Simulation summary

According to LAK, Pb3ZnS2Se2 [I4/mmm, No. 139] (remark: doubtful: it includes the strain energy of another functional's geometry) has a formation energy of -0.6 eV/atom.
According to SevenNet-0 (machine-learned potential), InAlTe3 [P6_3/mmc, No. 194] has a formation energy of -0.3 eV/atom.
At the rSCAN level, MgSiO3 [R3c] shows a formation energy of -2.9 eV/atom. Measurements on MgSiO3 (phase not stated) find a formation enthalpy of -1548 kJ/mol (298 K).
At the MACE-MPA-0 (machine-learned potential) level, Pb2TiSiO6 [Fm-3m, No. 225] shows a formation energy of -2.2 eV/atom.
According to PBE, AgAl5S8 [F-43m, No. 216] has a formation energy of -1.0 eV/atom.
At the SevenNet-l3i5 (machine-learned potential) level, Fe2ZrSi2 [I4/mmm] shows a formation energy of -0.7 eV/atom.
According to TPSS, Ag4CuNiSn2 [P-4m2, No. 115] (remark: doubtful: it includes the strain energy of another functional's geometry) has a formation energy of 0.0 eV/atom.
At the LDA level, ordered Ca0.5Sr0.5HfO3 [P4/mmm, No. 123] (remark: doubtful: it includes the strain energy of another functional's geometry) shows a formation energy of -3.6 eV/atom.
At the PBE level, ZrMoCr4 [P-3m1] shows a formation energy of 0.1 eV/atom.
According to LDA, cubic cadmium stannate (remark: doubtful: it includes the strain energy of another functional's geometry) has a formation energy of -1.4 eV/atom.
At the PBE level, Mg2LaSbO6 [R-3, No. 148] shows a formation energy of -2.3 eV/atom.
According to rev-vdW-DF2, Ge2NbAsTe5 [P3m1, No. 156] has a formation energy of -0.1 eV/atom.
At the PBEsol level, sphalerite (zinc sulphide) shows a formation energy of -0.8 eV/atom. In the lab, ZnS (F-43m) shows a formation enthalpy of -205.98 kJ/mol (sphalerite, 298.15 K).
At the LDA level, NbWS2Se2 [P-6m2] (remark: doubtful: it includes the strain energy of another functional's geometry) shows a formation energy of -0.9 eV/atom.
At the PBE level, ScAlN2 [Fd-3m] (remark: doubtful: it includes the strain energy of another functional's geometry) shows a formation energy of -1.5 eV/atom.
According to LDA, Sc2AlN3 [P-3m1, No. 164] has a formation energy of -2.1 eV/atom.
According to PET-MAD-S 1.6 (machine-learned potential), sodium bismuth fluoride [R-3m, No. 166] has a formation energy of -2.7 eV/atom.
At the PBE level, La2ScAlO6 [R-3, No. 148] (remark: doubtful: it includes the strain energy of another functional's geometry) shows a formation energy of -3.3 eV/atom.
At the r2SCAN level, FePtGeSi [P2_1, No. 4] (remark: doubtful: it includes the strain energy of another functional's geometry) shows a formation energy of -0.1 eV/atom.
At the PBE+D3(BJ) level, HfSnVTe6 [P3m1, No. 156] shows a formation energy of -0.4 eV/atom.
At the PET-OMAD-S (machine-learned potential) level, Bi2SeTe2 [C2/m, No. 12] (remark: doubtful: it includes the strain energy of another functional's geometry) shows a formation energy of -0.2 eV/atom. Measurements on Bi2SeTe2 (R-3m) find a formation enthalpy of -102 kJ/mol (at 298 K, by electromotive force measurements).
At the r²SCAN+D3(BJ) level, CuPt-ordered GaP0.5As0.5 [R3m, No. 160] shows a formation energy of -0.5 eV/atom.
According to PBEsol, zirconium monosilicide [P6_3/mmc, No. 194] has a formation energy of -0.2 eV/atom. When ZrSi (phase not stated) is measured, the formation enthalpy is -160 kJ/mol, or -0.81 eV/atom.
According to PBE, MoSn3S8 [R-3m, No. 166] (remark: not the ground state) has a formation energy of -0.4 eV/atom.
According to r²SCAN+SOC, SiGe [P21] (remark: doubtful: it includes the strain energy of another functional's geometry) has a formation energy of 0.0 eV/atom.
According to rSCAN, Ge2Si3C3Sn2 [P3m1, No. 156] (remark: doubtful: it includes the strain energy of another functional's geometry) has a formation energy of 0.4 eV/atom.
According to PBEsol, ferric arsenate [Cmcm, No. 63] has a formation energy of -1.2 eV/atom. In experiments on FeAsO4 (P21/c), the formation enthalpy is -1.553 eV/atom (298.15 K, calorimetry).
At the SevenNet-0 (machine-learned potential) level, B4AlNP4 [R3m] shows a formation energy of -0.5 eV/atom.
According to PBE, CdHgZnTe3 [P3m1, No. 156] has a formation energy of -0.3 eV/atom.
According to PBE, Zn3InGaO6 [R3m] has a formation energy of -1.4 eV/atom.
At the LDA level, MgPb3Se2Te2 [P3m1] (remark: doubtful: it includes the strain energy of another functional's geometry) shows a formation energy of -0.4 eV/atom.
At the PET-OMat-S (machine-learned potential) level, BiCu2Sn [Pmmn] shows a formation energy of 0.2 eV/atom.